GGA-PBEsol predicts that ScMg2Se3F (space group P-6m2, hexagonal) ((0001) in-plane biaxial strain of +1.5%) has a frequency of the lowest Γ-point optical mode (negative values denote imaginary frequencies) of 83.44 cm-1, an average high-frequency dielectric constant of 7.865 and a zero-frequency electronic refractive index (directional average) of 2.804.
PET-OMAD-S (machine-learned potential) gives CsMgBi (space group P4/nmm, tetragonal) a formation energy per atom of -0.5 eV per atom.
GGA-PBE predicts that Pb2HgSe3 (space group Immm, orthorhombic) has an atomic volume of 28 Å³ per atom.
GGA-PBE gives SnSi5C6 (space group P3m1, trigonal) ((0001) in-plane biaxial strain of +2.25%) a conduction-band effective mass of 0.40 m₀.
GGA-PBE predicts that Au9Ag2CuIn3 (space group P3m1, trigonal) has an average DOS within approximately ±0.4 eV of the Fermi level of 0.326 states/eV per atom.
r²SCAN predicts that Y3Sc4N7 (space group C2/m, monoclinic) (C2/m-ordered, unlike-pair fraction 52%) has an atomic volume of 13 Å³ per atom.
r²SCAN gives a sheet of ordered W0.5Mo0.5STe an electron affinity (EA) of 3.9 eV.
GGA-PBEsol gives Ba2HfPbO6 (space group P4/mmm, tetragonal) (remark: doubtful: the gap is so narrow that the bands may be inverted) a directionally averaged hole effective mass (harmonic mean) of 1.443 m₀.
Experimentally, unstrained MnTe (NiAs type, P63/mmc) has an ordered moment of 5 μB (for Mn). GGA-PBE predicts that MnTe (space group P6_3/mmc, hexagonal) (+2.25% shear, axes [11-20] and [0001]) has a mean Fermi velocity ⟨v_F⟩ of 3.315 10⁵ m/s and a largest atomic spin magnetic moment of 4.220 Bohr magnetons.
GGA-PBEsol predicts that orthorhombic KNbO3 (relaxed from orthorhombic Amm2) has an energy difference ΔE with respect to the Pm-3m phase of -5.93 meV/atom.
LDA predicts that Sc2Ga3AlN6 (space group P3m1) has a theoretical energy band gap of 1.3 eV.
GGA-PBEsol predicts that Ta2NbWMo2 (space group Cmm2) has an average DOS within approximately ±0.2 eV of the Fermi level of 0.659 states/eV per atom.
GGA-PBEsol predicts that Li8HfO6 (space group R-3, rhombohedral) (in the Li8CeO6 lattice) has a conduction-band effective mass of 0.60 m₀.
GGA-PBEsol gives Zr2N2O (space group P1, triclinic) (ε_[001] = -1.5%, uniaxial) a conduction-band effective mass of 0.90 m₀.
PBE+D3(BJ) predicts that Al2PCl2Br (space group P2/m, monoclinic) has a conduction-band effective mass of 0.56 m₀.
r²SCAN gives Cs2NaBiI6 (space group P4/mmm) (P4/mmm order with 33% unlike pairs) a mass density of 4.298 g/cm3 and an average nearest-neighbor distance of 3.250 angstrom.
Experiment gives Si0.5Ge0.5 (alloy, amorphous) an optical gap of 1.45 eV (film, hydrogenated a-Si,Ge:H, about 50 at.% Ge, glow discharge, Tauc plot). AM05 gives zinc-blende Si0.5Ge0.5 (space group F-43m, cubic) (at 2 GPa) a theoretical energy band gap of 0.4 eV.
GGA-PBEsol gives Ta2TiVC4 (space group P2/m, monoclinic) ((001) in-plane biaxial strain of +2%) a lattice parameter along the a axis of 5.385 angstrom, a lattice constant b of 3.133 angstrom, a c of 5.274 angstrom, a mass density of 10.11 g/cm3, an average nearest-neighbor distance of 2.170 angstrom and a shortest C–X distance (X in the first shell) of 2.154 angstrom.
GGA-PBE gives Ga6P5As (space group P3m1, trigonal) ((0001) in-plane biaxial strain of +1%) a strain energy of 2.300 meV/atom and a half-trace of the in-plane stress tensor (compression negative) of 1.714 GPa.
mBJ gives ordered OsGe0.25Si0.75 (space group R3, rhombohedral) ((11-20) in-plane biaxial strain of -1.5%) a theoretical smallest direct gap of 0.589 eV.
SCAN gives WSSe (space group P-6m2) (-2% biaxial strain in the (0001) plane) a directionally averaged hole effective mass (harmonic mean) of 0.619 m₀.
GGA-PBEsol predicts that ordered PtNiSi0.5Ge1.5 (space group Pm, monoclinic) ((001) in-plane biaxial strain of -3%) has an average DOS within approximately ±0.2 eV of the Fermi level of 0.374 states/eV per atom, a strain energy of 20.91 meV/atom and a half-trace of the in-plane stress tensor (compression negative) of -7.823 GPa.
GGA-PBE predicts that MgAl (space group Imma, orthorhombic) (remark: doubtful) has an energy per atom referenced to the R-3m atomic arrangement of -13.48 meV/atom.
GGA-PBE predicts that ordered GaP0.25Sb0.75 (space group Pmm2, orthorhombic) (remark: doubtful: so small a gap may close between the k-points) has a theoretical energy band gap of 0.0 eV.
PBE+U predicts that CsPtCoF6 (space group Imma) has a total magnetic moment per atom of 0.3 Bohr magnetons per atom.
MACE-MPA-0 (machine-learned potential) gives HfVO4 (space group P-4m2, tetragonal) (remark: without LO-TO splitting) a highest-frequency Γ mode without LO–TO splitting of 638 cm-1.
GGA-PBE gives EuCaMn4P4 (space group P2/m, monoclinic) ((001) in-plane biaxial strain of -1.6%) a lattice parameter along the a axis of 6.474 angstrom, a lattice constant b of 3.740 angstrom, a c of 6.865 angstrom, a mass density of 5.352 g/cm3, an average nearest-neighbor distance of 2.395 angstrom and a shortest Ca–X distance (X in the first shell) of 2.887 angstrom.
When AlTaO4 (alumotantite, Pbcn) is measured, the density is 7.47 g/cm³. GGA-PBE predicts that AlTaO4 (space group P1, triclinic) (Cm-ordered, unlike-pair fraction 62%) has a mass density of 5.890 g/cm3 and an average nearest-neighbor distance of 1.822 angstrom.
In experiments on unstrained Ge (Fd-3m), the volume is 22.63 Å³/atom (298 K, diffraction). GFN1-xTB (tight binding) gives 4H-Ge ((10-10) in-plane biaxial strain of +0.75%) an atomic volume of 25 Å³ per atom.
GGA-PBEsol gives alpha-GeTe (space group R3m, rhombohedral) ((11-20) in-plane biaxial strain of -0.8%) a frequency of the lowest Γ-point optical mode (negative values denote imaginary frequencies) of 70.82 cm-1.
PET-OMAD-S (machine-learned potential) gives ZrPtSi2 (space group Pmc2_1, orthorhombic) (remark: without LO-TO splitting) a highest-frequency Γ mode without LO–TO splitting of 370 cm-1.
MACE-MPA-0 (machine-learned potential) predicts that Cu2ZnSiTe4 (space group I-42m, tetragonal) has a formation energy per atom of -0.2 eV per atom.